Simulation summary

Formula & Symmetry & Case & expt. & Method & Remark & Result \\
\hline
tetragonal Bi1 La1 O1 Se2 & P4/nmm, tetragonal & - & - & r2SCAN & - & formation energy from the elements -1.92 eV/atom \\
Ho4CoNi3 & Pm & - & - & r2SCAN & 4f moments left out & net magnetization 0.00 μB/atom \\
orthorhombic Li2CoTe2 (lithium cobalt telluride) & Pmma, orthorhombic & - & - & r2SCAN & - & D_calc 4.34 g/cc; energy relative to competing phases 113 meV atom⁻¹; cohesive energy 3.14 eV/atom \\
TcN & P63mc & no spin & - & r2SCAN & - & mean atomic volume 11.0 Å3/atom \\
monoclinic Co1 O3 Si1 & P2_1, monoclinic & - & Co1 O3 Si1 (Pbca): volume 10.62 Å³/atom (diffraction) & r²SCAN+U & - & mean atomic volume 13.2 Å3/atom \\
orthorhombic Tl2UO4 (thallium uranium oxide) & Pbam, orthorhombic & - & - & r2SCAN & - & compression modulus 43 GPa \\
TlBr2 & I41/a & - & - & r²SCAN+rVV10 & - & calculated band gap 1.77 eV \\
monoclinic As2 Cs2 F10 O1 & P2_1/m, monoclinic & - & - & HSE06 & - & formation energy from the elements -2.47 eV/atom \\
orthorhombic intermetallic Co2Pt2Zn & Immm, orthorhombic & - & - & PBE & - & maximum local moment m_max 1.83 μ_B; saturation magnetization 0.00 T; magnitude of the spin polarization at the Fermi level 0.0 %; energy change from FM to the most stable non-FM ordering -5 meV per magnetic atom \\
orthorhombic Mn4FeSb5 (manganese iron antimonide) & C222_1, orthorhombic & - & - & r2SCAN & - & D_calc 6.98 g/cc; energy relative to competing phases 38 meV atom⁻¹; cohesive energy 3.18 eV/atom; total density of states (TDOS) at EF 0.39 per eV per atom \\
cubic intermetallic Th2AlSn & Fm-3m, cubic & - & - & r2SCAN & - & D_calc 9.06 g/cc; energy relative to competing phases 319 meV atom⁻¹; cohesive energy 4.93 eV/atom; total density of states (TDOS) at EF 1.13 per eV per atom \\
monoclinic RbPdAuCl4 (rubidium palladium gold chloride) & C2/m, monoclinic & - & - & r2SCAN & - & formation energy from the elements -1.02 eV/atom \\